## CoPd3 intermetallic (I4/mmm, tetragonal)
LDA results
density of states within about 0.2 eV of the Fermi level: 1.213 states/eV per atom
mean Fermi velocity: 2.756 10⁵ m/s
spin polarisation near the Fermi level: -63.80 %
largest spin moment on one atom: 2.027 μB
experiment: CoPd3 (alloy, Fm-3m): ordered moment 2 μB (for Co, neutron diffuse scattering)